We ran SevenNet-l3i5 (machine-learned potential) on GePb$_{2}$SSn$_{2}$Te$_{4}$ (Imm2) (biaxially strained by -1% in the (001) plane) and found that its volume is 31.5 Å³ per atom.

When TiCu2Zn (P4/mmm) is calculated with GGA-PBEsol, the density is 7.654 g/cm³, the mean distance to the nearest neighbour is 2.568 Å, the lattice constant a is 2.740 Å, the lattice constant c is 6.943 Å and the mean distance from the Ti site to its 12 nearest neighbours is 2.694 Å.

We ran rVV10 on C$_{10}$H$_{8}$N$_{2}$ (P2$_{1}$/c) (remark: doubtful) and found that its hole mass (harmonic mean over directions) is 3.947 m_e.

When BiCaSSe (R3m) is calculated with PET-OMat-S (machine-learned potential), the volume is 26.8 Å³ per atom.

When C4Cl6 (C2/m) is calculated with HSE06+BSE, the binding energy of the lowest direct exciton is 2.412 eV, the energy of the lowest bright exciton is 3.997 eV and the refractive index at 589 nm with excitons is 1.768.

We ran rVV10 on CuFeSb (P4/nmm) and found that its volume is 16.5 Å³ per atom.

When AgCu$_{3}$Zn$_{4}$ (P4/mmm) (-1.5% strain applied along the [001] axis) is calculated with r²SCAN, the volume is 13.2 Å³ per atom.

We ran HSE on As$_{2}$BIn$_{3}$N$_{2}$ (Pmm2) and found that its theoretical band gap is 0.00 eV.

Experiment gives Ca3OSi (Pnma) a = 6.666, b = 9.426, c = 6.676 Å (diffraction, on the paper's own axes). When orthorhombic inverse perovskite Ca$_{3}$OSi (Pnma) (biaxially strained by +1% in the (010) plane) is calculated with HSE, the lattice constant a is 6.721 Å, the lattice constant b is 9.377 Å, the lattice constant c is 6.741 Å, the density is 2.569 g/cm³, the mean distance to the nearest neighbour is 2.521 Å and the shortest distance from O to its first shell of neighbours is 2.359 Å.

We ran GGA-PBEsol on Ta4Ni3 (P6/mmm) and found that its density of states within about 0.2 eV of the Fermi level is 0.892 states/eV per atom, its shear modulus (Hill average) is 125.5 GPa, its Young's modulus (Hill average) is 318.6 GPa, its elastic constant C11 is 425.6 GPa, its elastic constant C12 is 135.5 GPa and its elastic constant C13 is 121.8 GPa.

We ran GGA-PBEsol on Sn3GeS4 (P2/c) and found that its mean distance from the S site to its 6 nearest neighbours is 2.833 Å.

When RbBrCl2 (R-3m) (-2% biaxial strain in the (0001) plane) is calculated with rMGGAC, the mean electron effective mass is 1.44 electron masses.

When HfMoSi$_{4}$Zr$_{2}$ (Pmmm) is calculated with vdW-DF-cx (remark: doubtful: it includes the strain energy of another functional's geometry), the formation energy is -0.43 eV per atom.

We ran DD-r²SCANH on Sr3HfTiMnO9 (P3m1) and found that its theoretical band gap is 3.65 eV.

When TiSHBr (R3m) is calculated with DFT-LDA, the hole mass (harmonic mean over directions) is 1.344 m_e.

When Hg$_{4}$STe$_{4}$Zn (Imm2) is calculated with optPBE-vdW, the volume is 33.6 Å³ per atom.

We ran r²SCAN on Ga$_{4}$HfZn$_{2}$Zr (I4/mmm) (biaxially strained by -0.5% in the (110) plane) and found that its volume is 16.2 Å³ per atom.

When In$_{3}$O$_{7}$V (R3m) (biaxially strained by -1% in the (0001) plane) is calculated with HSE, the lattice constant a is 8.580 Å, the lattice constant c is 7.606 Å, the density is 5.213 g/cm³, the mean distance to the nearest neighbour is 1.885 Å, the shortest distance from In to its first shell of neighbours is 2.043 Å and the longest distance from In to its first shell of neighbours is 2.281 Å.

When HgMg$_{2}$Te$_{4}$Zn (Cm) is calculated with vdW-DF-cx, the volume is 33.2 Å³ per atom.

When carbon dioxide (R$\bar{3}$c) is calculated with HSE06+D3, the theoretical smallest direct gap is 8.462 eV.

When Ga3SbAs4 (P3m1) is calculated with MACE-MPA-0 (machine-learned potential), the volume is 26.1 Å³ per atom.

When unstrained KSrCO3F (P-6m2) is measured, a = 5.26, c = 4.696 Å (293 K, diffraction). We ran GGA-PBEsol on KSrCO3F (P-6m2) (-2% biaxial strain in the (0001) plane) and found that its lattice constant a is 5.133 Å, its lattice constant c is 4.730 Å, its density is 3.165 g/cm³, its mean distance to the nearest neighbour is 1.830 Å, its shortest distance from F to its first shell of neighbours is 2.365 Å and its longest distance from F to its first shell of neighbours is 2.365 Å.

We ran r²SCAN on P$_{4}$SSc$_{5}$ (I4/mmm) (at a pressure of 9 GPa) and found that its volume is 17.2 Å³ per atom.

When TeTi$_{3}$ (Pm$\bar{3}$n) (uniaxially strained by +2% along [001], zero transverse strain) is calculated with PET-MAD-S 1.6 (machine-learned potential), the energy relative to the unstrained cell is 4.578 meV/atom and the uniaxial stress, positive in tension is 4.128 GPa.

We ran GLLB-SC on Al$_{3}$AsN$_{2}$ (Cmc2$_{1}$) (biaxially strained by +1.5% in the (001) plane) and found that its hole mass (harmonic mean over directions) is 1.085 m_e.

We ran SevenNet-0 (machine-learned potential) on MoPd$_{8}$V (P4/m) (cell parameters taken from VMoNi$_{8}$) and found that its elastic constant C11 is 861.9 GPa, its elastic constant C12 is 711.3 GPa, its elastic constant C13 is 805.6 GPa, its elastic constant C33 is 795.9 GPa and its elastic constant C44 is 240.3 GPa.

We ran r²SCAN on Pt4SiGe3 (Pmm2) and found that its volume is 20.0 Å³ per atom.

When Cd$_{5}$Se$_{6}$Sr (C2/m) is calculated with GGA-PBEsol, the formation energy is -0.73 eV per atom.

We ran r²SCAN on AuO$_{2}$Pt (P2/m) (-2% strain applied along the [001] axis) and found that its lattice constant a is 6.063 Å, its lattice constant b is 3.114 Å, its lattice constant c is 6.097 Å, its density is 12.45 g/cm³, its mean distance to the nearest neighbour is 2.089 Å and its shortest distance from Au to its first shell of neighbours is 1.993 Å.

When AsIn$_{3}$S$_{3}$ (Cm) (biaxially strained by -1.5% in the (010) plane) is calculated with GGA-PBEsol, the theoretical band gap is 0.37 eV.

When Cd$_{2}$Ge$_{3}$O$_{8}$ (C2/m) is calculated with r²SCAN, the mean electron effective mass is 0.26 electron masses.

Experiment gives Ni3Sb (Pmmn) at ambient pressure a volume of 13.02 Å³/atom (diffraction). We ran PET-OMat-S (machine-learned potential) on Ni$_{3}$Sb (P6$_{3}$/mmc) (at a pressure of 5 GPa) and found that its volume is 12.5 Å³ per atom.